Computed values

Within DFT-PBE, Sn4GeSi3 in Pm is found to have a heat of formation of 0.1 eV per atom.

Within DFT-PBEsol, the (100) surface plane of SnSi2Ge3 in I-4m2 (4.1 Å film, hydrogen-capped) is found to have a conduction band minimum below the vacuum level of 3.3 eV.

Within WC, the point defect Si_N (site 2 of 3) in Al5GaN6 in P31m (1 in 18) (remark: doubtful: it includes the strain energy of another functional's geometry) is found to have a substitution energy E_sub of 7.4 eV.

The (11-20) surface plane of Zn2CdMgS4 in P3m1 (5.9 Å film) was studied in DFT-PBEsol, where its valence band maximum below the vacuum level equals 6.1 eV.

The point defect V_Zn⁰ (site 3 of 3) in ZnCdO2 in P3m1 (36-atom cell) was studied in DFT-PBE (remark: doubtful: the moment doesn't fit the electron count, so bands are partly filled on this k-mesh), where its total spin moment per cell equals 1.244 Bohr magnetons and its maximum site-projected spin moment equals 0.187 Bohr magnetons.

Within DFT (LDA), Ga2TeSe in Cm (remark: doubtful: it includes the strain energy of another functional's geometry) is found to have a heat of formation of -0.4 eV per atom.

A 2D form of Hf2Se3S was studied in DFT-HSE06, where its conduction band minimum below the vacuum level equals 4.9 eV.

Within DFT-r2SCAN, PbSnSi3Ge5 in Cm is found to have an energy of mixing ΔE_mix (reference states: Sn2Si3Ge5 and Pb2Si3Ge5, both in space group Imm2) of 1.089 meV atom⁻¹.

Within optB88-vdW, the point defect Ge_Al (next to 8 Al and 4 Ga) in Al3Ga in Cmmm (1 in 24) (remark: doubtful: it includes the strain energy of another functional's geometry) is found to have a substitution energy E_sub of 0.5 eV.

GaIn3Se4 in I-42m was studied in DFT-PBEsol, where its atomic volume equals 26 Å³ per atom.

BiAgSCl2 in Cmcm was studied in DFT-PBEsol, where its atomic volume equals 23 Å³ per atom. Experimentally, it has a volume of 24.02 Å³/atom (diffraction).

Within DFT-PBEsol, Zn4Mg2S3Te3 in Cm is found to have a bulk elastic modulus of 53 GPa.

The point defect As_C (next to 1 Si) in HfSiC2 in P3m1 (1 in 16) was studied in DFT-r2SCAN, where its substitution energy E_sub equals 3.1 eV.

Within DFT-PBEsol, the (110) surface of chalcopyrite Ga2PAs in I-42d (13.7 Å film) is found to have a valence band maximum below the vacuum level of 5.1 eV.

Within PET-OMat-S (machine-learned potential), the (100) surface plane of TiZrN in Pmn21 (4.8 Å film) is found to have a specific surface energy of 2.1 J/m2.

The (11-20) surface of PtAu in P-6m2 (4.2 Å film) was studied in DFT-PBE, where its vacuum work function equals 5.2 eV.

Within DFT-PBEsol, Ge substituting for N (next to 3 Sc and 3 Y) in YSc2N3 in P-3m1 (1 in 12) is found to have a length of lattice vector a of 3.300 Å, a c-axis length of 8.162 Å, an average distance from the impurity site to the 6 nearest atoms of 2.527 Å and a change in average atomic volume of 5.435 %.

The point defect V_Ge⁰ in Ge3N4 in I-43d (28-atom cell, N-rich) was studied in DFT-PBEsol, where its defect formation energy equals 8.0 eV.

Within PET-MAD-S 1.6 (machine-learned potential), NbTaTe8 in P422 is found to have a heat of formation of -0.3 eV per atom.

Within DFT-PBEsol, rock-salt TiN in Fm-3m is found to have a bulk elastic modulus of 302 GPa. As measured, it has a bulk modulus of 325 GPa (cubic).

PtPd2Cs2S4 in Fmmm was studied in PET-MAD-S 1.6 (machine-learned potential), where its VRH shear modulus G equals 10.38 GPa, its aggregate Young's modulus Y (VRH) equals 27.39 GPa, its max. Γ phonon freq. (computed cell) equals 361.5 cm^-1, its energy of mixing ΔE_mix (reference states: Cs2Pt3S4 and Cs2Pd3S4, both in space group Fmmm) equals -2.954 meV atom⁻¹, its isotropic Poisson ratio (VRH) equals 0.320 and its v_L (polycrystal) equals 2.683 km s⁻¹.

Within DFT-PBEsol, Be2Mn in P63/mmc is found to have a length of lattice vector a of 4.110 Å, a c-axis length of 6.693 Å, a mass per unit volume of 4.949 g/cm^3, a mean nearest-neighbour (NN) spacing of 2.143 Å and a minimum interatomic distance of 2.010 Å. In the lab, Be2Mn (P63/mmc) shows a = 4.231, c = 6.909 Å (MgZn2 type) and a density of 4.494 g/cm³ (X-ray density).

Within DFT-r2SCAN, the point defect V_Ti⁰ in rutile TiO2 (24-atom cell) is found to have a calculated largest energy gap near the Fermi level of 1.592 eV and a calculated E_gap (HOMO-LUMO) of 0.551 eV. Experiment gives undoped TiO2 (rutile, P42/mnm) a band gap of 3.0 eV (direct).

Within DFT-PBEsol, a sheet of AlIn4GaSe6 (remark: doubtful: it includes the strain energy of another functional's geometry) is found to have a mixing energy relative to isostructural In5GaSe6 and Al5GaSe6 sheets of -0.736 meV atom⁻¹.